Calculated properties

Calculations on GdAgOSe in P4/nmm (biaxially strained by +4.5% in the (001) plane) with PBEsol yield an atomic volume of 18.5 Å^3/atom. Calculations on TiNi2Al5 in I4/mmm with EAM (force field) (remark: doubtful: it relaxed to a cell whose proportions differ from the given one's by over 8%) yield a lowest Γ-point phonon frequency excluding acoustic modes (imaginary reported as negative) of 114.8 cm⁻¹. With SevenNet-0+D3(BJ) (machine-learned potential), we obtain for Ba2ScBiHf2O9 in Cmmm a lowest Γ-point phonon frequency excluding acoustic modes (imaginary reported as negative) of -210.7 cm⁻¹. Calculations on CO2 (carbon dioxide) in P42/mnm (at p = 1 GPa) with DD-RSH-CAM yield a computed direct gap E_g,dir of 12.74 eV. Calculations on Al7As4Sb3 in R3 (+2.4% strain along the [0001] axis, no transverse cell relaxation) with PBEsol yield a computed direct gap E_g,dir of 1.284 eV. With r2SCAN+D3(BJ), we obtain for HfZr2S6 in P-31m a bulk modulus of 39 GPa. Calculations on Hf3RuCo2 in P-3m1 with PBEsol yield a D(E) averaged from about 0.4 eV below to about 0.4 eV above E_F of 0.759 states/eV per atom, an electron spin polarization in an energy window around E_F of 5.62 % and a highest spin moment of any atom of 0.926 μB. With r2SCAN+D3(BJ), we obtain for C4H2N2O4 in P21/c (at p = 3 GPa) an atomic volume of 8.7 Å^3/atom. As measured, C4H2N2O4 (P21/c) at ambient pressure has a volume of 10.12 Å³/atom (293 K, diffraction).